First-principles data

HSE06@PBE run on MgTe (P6422), (10-10) surface, 10.3 Å film finished: computed direct gap E_g,dir = 2.702 eV; vs measured: bulk MgTe (F-43m): band gap = 3.5 eV (quoted in the Experimental column of Table 1)